1. Ag<sub>2</sub>GeS<sub>3</sub> (#36): HSE06+D3 computed smallest direct band-gap energy E<sub>g</sub>,dir 1.96 eV, bandgap calculated with spin–orbit coupling (SOC) 1.76 eV, D<sub>calc</sub> 4.94 g/cc, E<sub>hull</sub> (compound itself excluded from the hull) 8 meV per atom [measured: smallest direct gap 2.13 eV (powder, UV-vis diffuse reflectance), band gap 2.04 eV (powder, UV-vis diffuse reflectance), density 4.82 g/cm³ (orthorhombic, experimental)]
2. Ba<sub>3</sub>Mo<sub>2</sub>O<sub>9</sub> (#167): HSE06 computed band gap 4.36 eV
3. (12-32)-oriented Ca<sub>3</sub>FeRhO<sub>6</sub> surface (#167): r2SCAN surface formation energy 1.26 J/m^2
4. SnTe7S16 (R-3m): HSE06+D3 enthalpy of formation 0.06 eV per atom